Computed values

Neutral magnesium on the germanium site in Mg2ScGe in P4/mmm, no. 123 (32-site supercell) was studied in TM, where its density of states within about 0.4 eV of the Fermi level equals 0.399 states/eV per atom.
Within PBEsol, neutral cesium on the potassium site in Cs4KCuO2Se in P4/mmm, no. 123 (36-atom host supercell, chemical potentials taken from the elemental phases) is found to have a formation energy of 0.01 eV.
Within r²SCAN+SOC, the (0001) ScTi3In3 surface in P63/m, no. 176 (film 7.0 angstroms in thickness) (remark: doubtful: it includes the strain energy of another functional's geometry) is found to have a surface energy of 1.30 J/m2.
Ba2CuH6 in I4/mmm, no. 139 was studied in PBEsol (remark: doubtful: it relaxed to a cell whose proportions differ from the given one's by over 8%), where its density of states within about 0.4 eV of the Fermi level equals 0.138 states/eV per atom.
Within PBEsol, a thin film exposing the (110) face of Y4AgAl3 (ca. 10 Å thick, outermost aluminum exchanged for cadmium) is found to have a mean distance to the nearest neighbour of 3.040 Å, a height between the outermost atoms of 7.681 Å and a distance from a replaced site to the nearest atom of the rest of the film of 3.078 Å.
Within PBEsol, a neutral Ni vacancy (site 1 of 3) in Ni3Si in I4/mmm (32-atom cell) is found to have a density of states within about 0.4 eV of the Fermi level of 0.914 states/eV per atom.
Oxygen incorporated on the nitrogen sublattice in CrNbCN in P4/mmm, no. 123 (substitution level 1/8) was studied in BEEF-vdW, where its density of states within about 0.4 eV of the Fermi level equals 0.389 states/eV per atom, its net spin moment of the cell equals 0.000 μB and its largest spin moment on one atom equals 2.653 μB.
The (10-11) surface of CaSnO3 in R-3 (18.2 Å film) was studied in HISS+SOC, where its computed band gap equals 4.67 eV. In the lab, bulk CaSnO3 (R-3) shows a band gap of 4.4 eV (powder, optical absorption).
Within PET-OMat-S (machine-learned potential), neutral germanium on the nickel site (site 2 of 4) in Ti5Ni5Ge6 in Pm, no. 6 (32-atom host supercell, chemical potentials taken from the elemental phases) is found to have a formation energy of 0.44 eV.
Within MS-PBEl, the (101) surface of HfTaAg in P4/nmm (12.8 Å film) is found to have a work function of 3.87 eV.
Within vdW-DF, Nb2Co2In in P4/mbm, no. 127 (remark: doubtful: it includes the strain energy of another functional's geometry) is found to have a formation energy of -0.05 eV/atom.
Within vdW-DF-cx, the (001) HfTaSi surface in I4/mmm, no. 139 (film 21.7 angstroms in thickness) is found to have a density of states within about 0.2 eV of the Fermi level of 0.576 states/eV per atom.
In substituting for Ge in HfPdGe in P63mc (1 in 12) was studied in PBEsol, where its density of states within about 0.4 eV of the Fermi level equals 0.250 states/eV per atom.
Within r2SCAN, Pb substituting for Al (next to 6 Al, 2 Nb and 4 Ti) in Ti4NbAl5 in Cm (1 in 15) is found to have a density of states within about 0.4 eV of the Fermi level of 0.686 states/eV per atom.
Within PBEsol, the (110) surface of Ba2IrAuGe in P4/nmm (6.5 Å film) is found to have a mean distance to the nearest neighbour of 2.893 Å, a distance between the film's outermost nuclei of 5.239 Å and a shortest distance between two atoms of 2.452 Å.
the (110) Bi3SbS6 surface in Cmc21, no. 36 (film 8.5 angstroms in thickness) was studied in N12, where its computed band gap equals 1.65 eV.
The (110) surface of La2YNi in P4mm (4.9 Å film) was studied in SOGGA (remark: doubtful: it includes the strain energy of another functional's geometry), where its surface energy equals 0.84 J/m2.
tetragonal H4NI was studied in PBEsol+SOC, where its computed widest gap near the Fermi level equals 3.421 eV and its computed gap between filled and empty levels equals 3.421 eV.
Within PBEsol, a thin film exposing the (001) face of Mg2Pd2Ga3 (slab thickness of about 12 Å, indexed in the ordered cell, Ga atoms nearest the surface replaced with Al) is found to have a mean distance to the nearest neighbour of 2.544 Å, a height between the outermost atoms of 11.23 Å and a distance from a replaced site to the nearest atom of the rest of the film of 2.485 Å.
Cu2Bi2O2SSe in P4mm, no. 99 was studied in r²SCAN+rVV10, where its electron effective mass equals 0.26 m_e.
A neutral antimony vacancy (site 2 of 4) in Al3PSb2 in P3m1, no. 156 (36-atom host supercell, chemical potentials taken from the elemental phases) was studied in HSE06 (remark: doubtful: it includes the strain energy of another functional's geometry), where its formation energy equals 3.73 eV.
Within r2SCAN, iodine incorporated on the tellurium sublattice in AgAlSTe in I212121, no. 24 (substitution level 1/8) is found to have a lattice constant a of 5.956 Å, a lattice constant b of 6.328 Å, a lattice constant c of 10.98 Å, a mean distance from the doped site to its 4 nearest neighbours of 3.274 Å and a change in volume per atom of 1.050 %.
Hf2IrAl8 in P4/mmm, no. 123 was studied in PBEsol, where its volume equals 16.7 Å³/atom.
Germanium incorporated on the phosphorus sublattice in SrTiP2O8 in C2/c, no. 15 (substitution level 1/8) was studied in revPBE0 (remark: doubtful), where its computed widest gap near the Fermi level equals 3.048 eV. When undoped SrTiP2O8 (phase not stated) is measured, the optical gap is 3.6 eV (UV absorption edge, UV-Vis absorption).
Within r2SCAN, SrMnZrN3 in P21/m, no. 11 (remark: doubtful) is found to have a lowest optical phonon at the zone centre (negative if imaginary) of 91.34 cm⁻¹.
Within HSE06, Ca2SiS4 in Ama2 is found to have a lattice constant a of 9.468 Å, a lattice constant b of 9.876 Å and a lattice constant c of 6.836 Å.
Within HSE06, europium incorporated on the gallium sublattice in B1 GaN (substitution level 1/27) is found to have a computed gap between filled and empty levels of 2.072 eV, a net spin moment of the cell of 6 μB and a largest spin moment on one atom of 5.937 μB.
Within r2SCAN, Sr2TiSnO6 in Fm-3m, no. 225 is found to have a volume of 12.7 Å³/atom.
Within r²SCAN+D3(BJ), In2AlGa5Te4S4 in Cm, no. 8 is found to have a volume of 26.9 Å³/atom.
the (100) Fe8Zn surface in I4/mmm, no. 139 (film 8.4 angstroms in thickness) was studied in PBEsol, where its surface energy equals 2.92 J/m2.
Within r²SCAN+SOC, sulfur incorporated on the nitrogen sublattice in Hf6NO in P-31c, no. 163 (substitution level 1/4) is found to have a density of states within about 0.4 eV of the Fermi level of 0.511 states/eV per atom.
Platinum incorporated on the gallium sublattice in L21 FeCo2Ga (substitution level 1/8) was studied in SevenNet-0 (machine-learned potential), where its substitution energy equals 0.87 eV.